In2YKCl6 [#146], Sr substituting for Y (Sr_Y), 1 out of 4 | GGA-PBEsol | lattice parameter a: 7.621 Å | c-axis lattice parameter: 19.12 Å | mean distance between the dopant and its 6 nearest neighbours: 2.879 Å | relative variation of the volume per atom: -0.013 %
LaFe5Al7 [C2], Au substituting for Fe (next to 7 Al and 3 Fe), 1 in 10 | GGA-PBEsol | lattice parameter a: 10.09 Å | b: 8.731 Å | c-axis lattice parameter: 5.026 Å | mean distance between the dopant and its 10 nearest neighbours: 2.667 Å | relative variation of the volume per atom: 2.424 %
MnY2Si2 [#12] | GGA-PBEsol | lattice parameter a: 10.56 Å | b: 4.123 Å | c-axis lattice parameter: 9.931 Å
GaAlBSb3 [Imm2] | r²SCAN | lattice parameter a: 4.105 Å | b: 4.122 Å | c-axis lattice parameter: 17.92 Å | density: 5.179 g/cm³ | mean NN distance: 2.506 Å | average nearest-neighbor distance around Ga (CN = 4): 2.606 Å
AuLa2Ge [#11] | r²SCAN | lattice parameter a: 6.152 Å | b: 4.506 Å | c-axis lattice parameter: 8.609 Å
Ta15Ba2O32 [#148] | r²SCAN | lattice parameter a: 7.800 Å | c-axis lattice parameter: 35.61 Å | density: 9.294 g/cm³ | mean NN distance: 2.006 Å | average nearest-neighbor distance around Ba (CN = 12): 3.031 Å [measured: a = 7.773, c = 35.414 Å (diffraction)]
Ca2MnBiO6 [C2/m] | r²SCAN (remark: not the ground state) | lattice parameter a: 9.529 Å | b: 5.586 Å | c-axis lattice parameter: 5.613 Å | density: 5.903 g/cm³ | mean NN distance: 2.028 Å | lattice angle β of the conventional cell: 124.0 degrees
ordered Sn0.6Ge0.4 [#8], Sb substituting for Sn (Sb_Sn) (site 6 of 6), 1 out of 18 | r²SCAN | lattice parameter a: 10.90 Å | b: 5.500 Å | c-axis lattice parameter: 8.384 Å | mean distance between the dopant and its 8 nearest neighbours: 3.163 Å | relative variation of the volume per atom: 0.169 %
Li3TaO4 [P2/c], P substituting for O (5-fold site), 1 in 16 | GGA-PBEsol | lattice parameter a: 5.296 Å | b: 6.094 Å | c-axis lattice parameter: 5.237 Å | mean distance between the dopant and its 5 nearest neighbours: 2.416 Å | relative variation of the volume per atom: 6.507 %
ZrNb3CN3 [P3m1], P substituting for N (site 1 of 3), 1 in 12 | r²SCAN | lattice parameter a: 3.089 Å | c-axis lattice parameter: 11.10 Å | mean distance between the dopant and its 6 nearest neighbours: 2.383 Å | relative variation of the volume per atom: 3.222 %
Ba3SrTa2O9 [P-3m1], H substituting for O (6-fold site), 1 in 27 | r²SCAN | lattice parameter a: 5.983 Å | c-axis lattice parameter: 7.519 Å | mean distance between the dopant and its 2 nearest neighbours: 2.192 Å | relative variation of the volume per atom: -0.115 %
MgHg4S2Se3 [Imm2] | r²SCAN | lattice parameter a: 4.285 Å | b: 4.286 Å | c-axis lattice parameter: 29.97 Å | density: 6.806 g/cm³ | mean NN distance: 2.595 Å | average nearest-neighbor distance around Mg (CN = 4): 2.570 Å
bromellite (beryllia), P substituting for O (P_O), with 6.25% phosphorus | r²SCAN | lattice parameter a: 2.740 Å | c-axis lattice parameter: 4.491 Å | mean distance between the dopant and its 4 nearest neighbours: 2.001 Å | relative variation of the volume per atom: 6.978 %
NbZrCN [#25] | r²SCAN | lattice parameter a: 3.211 Å | b: 4.543 Å | c-axis lattice parameter: 6.430 Å
Sn4AuPt2 [#166] | r²SCAN | lattice parameter a: 4.395 Å | c-axis lattice parameter: 27.68 Å
LiNbO3-type MgTiO3 [R3c] | r²SCAN | lattice parameter a: 5.069 Å | c-axis lattice parameter: 13.74 Å [measured: a = 5.077, c = 13.716 Å (LiNbO3-type, quenched from 21 GPa and 1600 °C, measured at ambient pressure, powder X-ray diffraction)]
Al3Cu [#166], Sn substituting for Al (Sn_Al) (site 1 of 4), 1 out of 24 | r²SCAN | lattice parameter a: 2.813 Å | c-axis lattice parameter: 52.47 Å | mean distance between the dopant and its 12 nearest neighbours: 2.886 Å | relative variation of the volume per atom: 2.214 %
Co2IrTi3 [#123], Pd substituting for Co (Pd_Co), 1 out of 8 | GGA-PBEsol (remark: doubtful) | lattice parameter a: 2.924 Å | c-axis lattice parameter: 9.517 Å | mean distance between the dopant and its 8 nearest neighbours: 2.637 Å | relative variation of the volume per atom: 1.561 %
Ag2BaGeSe4 [#23], Bi substituting for Se (Bi_Se), 1 out of 16 | r²SCAN | lattice parameter a: 7.082 Å | b: 7.439 Å | c-axis lattice parameter: 8.338 Å | mean distance between the dopant and its 3 nearest neighbours: 2.783 Å | relative variation of the volume per atom: 1.225 %
SnAs, (10-10) film, about 10 Å thick | GGA-PBEsol | lattice parameter a: 3.958 Å | b: 6.995 Å | mean NN distance: 2.815 Å | out-of-plane distance between the outermost atoms: 9.131 Å
InAl4P4As [R3m] | HSE | lattice parameter a: 3.959 Å | c-axis lattice parameter: 48.55 Å | density: 3.187 g/cm³ | mean NN distance: 2.394 Å | minimum nearest-neighbour distance: 2.355 Å
magnesium orthovanadate [#166], H substituting for O (H_O) (3-fold site), 1 out of 32 | HSE | lattice parameter a: 6.013 Å | c-axis lattice parameter: 13.69 Å | mean dopant–nearest-neighbour distance: 1.728 Å | relative variation of the volume per atom: 0.554 %
Sn6CuAu2Ni3 [#164] | r²SCAN | lattice parameter a: 4.084 Å | c-axis lattice parameter: 15.72 Å | density: 9.841 g/cm³ | mean NN distance: 2.598 Å | minimum nearest-neighbour distance: 2.504 Å
Ba2NCl [#166], S substituting for Cl (S_Cl), 1 out of 7 | r²SCAN | lattice parameter a: 4.138 Å | c-axis lattice parameter: 22.44 Å | mean distance between the dopant and its 6 nearest neighbours: 3.215 Å | relative variation of the volume per atom: -0.231 %